Calculated properties

CrMoS2Se2 in Pmc2_1 was studied in r2SCAN+rVV10, where its D_calc equals 5.41 g/cc, its formation energy ΔE_cp relative to the most competing phases equals 135 meV per atom and its cohesive energy equals 4.25 eV atom⁻¹.

24R-CSi in R3m was studied in r²SCAN, where its atomic volume equals 10.3 Å³/atom. Measurements on it find a volume of 10.37 Å³/atom (24-layer polytype, diffraction).

Within r2SCAN+rVV10, CrS3Si in P-1 is found to have a D_calc of 3.07 g/cc, a formation energy ΔE_cp relative to the most competing phases of 130 meV per atom and a cohesive energy of 4.29 eV atom⁻¹.

Within HSE, B2MgN2 in R-3m is found to have a theoretical band gap of 3.04 eV.